DFT results

cadmium silicon phosphide chalcopyrite by DFT (r2SCAN) → calculated electronic band gap 1.6 eV [observed: band gap 2.2 eV (chalcopyrite, 298 K)]
antiperovskite Ca3SnO, +0.75% biaxial strain in the (111) plane by hybrid DFT (HSE06) → calculated electronic band gap 0.4 eV
CsNaCd2P2 in P-3m1, no. 164 by DFT-PBEsol → calculated electronic band gap 0.4 eV
Ti2WAl9 in Fmmm, no. 69 by DFT (r2SCAN) → calculated electronic band gap 0.0 eV
Ti2PtS3Se3 in P3m1, no. 156, on the lattice of Sn2PtS3Se3 by HSE06+D3(BJ) → calculated electronic band gap 0.5 eV
PdTe (palladium monotelluride) in R-3m, no. 166 by rVV10 → calculated electronic band gap 0.0 eV [observed: PdTe (NiAs type, P63/mmc): band gap 0 eV (a metal, no gap)]
CuAgGa2Br8 in C2, no. 5, at 1.5 GPa by DFT (r2SCAN) → calculated electronic band gap 2.2 eV
CdZn3O4 in R3m, no. 160, -0.8% biaxial strain in the (11-20) plane by TASK → calculated electronic band gap 1.3 eV [observed: CdZn3O4 (alloy, P63mc): band gap 2.46 eV (film, near-band-edge luminescence)]
MgAg2TiS4 in I-4, no. 82 by hybrid DFT (HSE06) → calculated electronic band gap 2.4 eV
Cd3Hg2Se4Te in Cm, no. 8 by DFT (LDA) → calculated electronic band gap 0.0 eV
La2Zr2O7 (lanthanum zirconate) in C2/m, no. 12 by vdW-DF → calculated electronic band gap 4.3 eV
HfIrCu in Cmcm, no. 63, -0.75% biaxial strain in the (010) plane by DFT-PBEsol → calculated electronic band gap 0.0 eV